Calculated properties

Sr2YInTe5 in Cmc21
functional: PET-OMAD-S (machine-learned potential)
volume: 33 Å³ per atom

Al4 In2 N5 P1 in P3m1, #156
functional: PET-MAD-S 1.6 (machine-learned potential)
bulk modulus: 153 GPa

alpha-CsCl, (111)-plane biaxial strain: +1.5%
functional: PBE
static dielectric constant: 11
observed: unstrained CsCl (Pm-3m): static permittivity = 7.2 (infrared reflectivity oscillator fit)

Ag2 O3 in Fdd2, #43, [001] axis strained uniaxially by +0.8%
functional: PBE
electron effective mass: 1.03 electron masses

C1 Li2 Mg2 O1 in R3m, #160, at 6 GPa
functional: PBE+D3(BJ)
volume: 10 Å³ per atom

ordered Sn0.25Ge0.75 in P-4m2, #115
functional: r2SCAN+rVV10
elastic Debye temperature: 311.6 K

OsFeSb3As in Pm, -1.5% uniaxial strain along [010]
functional: PBE
uniaxial stress, positive in tension: -2.632 GPa

Cu7 Ni1 in Fm-3m, #225, (001)-plane biaxial strain: -0.8%
functional: PET-OMat-S (machine-learned potential)
volume: 12 Å³ per atom

γ-WO3, (001)-plane biaxial strain: +4.5%
functional: PBE
volume: 15 Å³ per atom
observed: unstrained WO3 (P21/c): volume = 13.24 Å³/atom (diffraction)

trigonal Te in P3_221, #154
functional: PBE+D3(BJ)
volume: 32 Å³ per atom
observed: volume = 33.99 Å³/atom (diffraction)

SnSi7C8 in Pm, +2.25% shear strain between [010] and [001]
functional: PBEsol
electron effective mass: 0.35 electron masses

Cl3 H1 Rb4 in P4/mmm, #123, (100)-plane biaxial strain: -0.5%
functional: PBEsol
lowest optical phonon at the zone centre (negative if imaginary): 27.27 cm⁻¹
mean electronic relative permittivity: 2.509
long-wavelength refractive index (mean over directions): 1.584

Pb2 Se1 Sn1 Te2 in Imm2, #44, (010)-plane biaxial strain: -0.8%
functional: mBJ
calculated band gap: 0.6 eV

ordered Mg0.5Cd0.25Zn0.25O in P4/mmm, #123, [110] axis strained uniaxially by -2%
functional: PBE
mean transverse strain: 0.558 %

ordered Hf0.25Zr0.5Ti0.25N in Pmm2, #25, [100] axis strained uniaxially by +2%
functional: PBE
density of states within about 0.2 eV of the Fermi level: 0.290 states/eV per atom
energy relative to the unstrained cell: 5.658 meV/atom
uniaxial stress, positive in tension: 7.970 GPa

ordered BaZr0.5Ti0.5O3 in Fm-3m, #225
functional: PET-OMAD-S (machine-learned potential)
energy relative to the P4mm structure: -1.30 meV/atom

Hf2Ge in I4/mcm, +3% biaxial strain in the (100) plane
functional: PET-MAD-S 1.6 (machine-learned potential)
energy relative to the unstrained cell: 23.98 meV/atom
mean in-plane stress, positive in tension: 6.378 GPa

Ir1 S2 in Pnnm, #58
functional: PBEsol
formation energy: -0.4 eV per atom
observed: Ir1 S2 (Pnma): formation enthalpy = -138 kJ/mol

ferberite (FeWO4) in P2/c, #13, without spin polarization
functional: PBEsol
volume: 10 Å³ per atom
observed: FeWO4 (P2/c): volume = 11.66 Å³/atom (diffraction)

ordered AlIn0.5Ga0.5O3 in P-3m1, #164
functional: HSE06
calculated smallest direct gap: 4.544 eV

InAlBN3 in P3m1
functional: r2SCAN
remark: doubtful
formation energy: -0.5 eV per atom

ordered Sn0.5Ge0.25Si0.25 in P3m1, #156
functional: GFN1-xTB (tight binding)
volume: 28 Å³ per atom

Pd1 Ru1 Si2 in Pmn2_1, #31
functional: MACE-MPA-0 (machine-learned potential)
formation energy: -0.6 eV per atom

Cd2 O6 Sn1 Ti1 in R3, #146, (0001)-plane biaxial strain: +1.6%
functional: r2SCAN
strain normal to the (0001) plane: -1.649 %